DFT results

Crystal  Symmetry  System  lab value  Functional  Remark  Result
Ca₃Pd₂Ga₉  No. 71  -  -  r2SCAN+rVV10  -  volume 18 Å³ per atom
LiSb2Te4  R-3m  -  -  r2SCAN+rVV10  -  net magnetic moment 0.0 μB per atom
(1 3 0) Ti₃PtC surface  No. 63  -  -  r²SCAN  -  work function 4.2 eV
Ru2SiB2  I4/mmm  -  -  r²SCAN  -  shear modulus 177 GPa; Young's modulus 443 GPa
LaRhGa₃  No. 63  -  -  r²SCAN  -  bulk modulus 100 GPa
LaYTe3  Pnma  -  -  HSE  -  calculated least direct gap 0.65 eV; density 6.32 g/cm³; energy above competing phases 6 meV/atom
melilite-type Sr₂MgGe₂O₇  -  -  -  HSE  -  formation energy -2.5 eV per atom
triclinic BiTaO₄  -  -  BiTaO4 (phase not stated): static permittivity 43.5 (ceramic, microwave frequency)  r²SCAN  -  static dielectric constant 58
Mo₃Co₃C  No. 227  -  -  r²SCAN  -  bulk modulus 246 GPa
In₁₂Ga₄Ir₂O₁₅  No. 34  -  -  HSE  -  calculated least direct gap 2.41 eV; calculated band gap with spin-orbit coupling 2.38 eV
Gd3Ga5O12  Ia-3d  interstitial Cu  -  r²SCAN  -  volume that one added Cu atom takes up 20.4 Å³; change of the cell's net moment with one Cu atom added 0.93 μB
(1 1 2) SrTe₂ surface  No. 140  -  -  HSE06, as a correction to r2SCAN+rVV10  about 0.4 eV more on a face of like energy  ionisation energy by HSE06 4.15 eV; electron affinity by HSE06 at the most stable face 3.34 eV
Ba5(PO4)3Cl  P63/m  -  -  an estimate of Ce³⁺'s light (PBEsol ΔSCF and a learned potential's force constants)  -  estimated Stokes shift of Ce³⁺ 0.26 eV; estimated width of each of Ce³⁺'s two emission bands at 300 K 203 meV
K₂Se₃  No. 36  -  density 3.31 g/cm³ (directly measured, not X-ray density)  r2SCAN+rVV10  -  density 3.51 g/cm³; energy above competing phases -40 meV/atom; cohesive energy 2.94 eV/atom
Ba₁₅MgSn₈O₃₂  No. 8  -  -  r2SCANh  -  formation energy -2.6 eV per atom
CrB-type MnB  -  -  saturation moment per atom 0.77 μB (10 K, vibrating-sample magnetometry)  r²SCAN  -  largest atomic moment 2.16 μB; magnetisation 1.46 T; size of the spin polarisation at Fermi level 8 %; lead of parallel spins over the best other order 5 meV per magnetic atom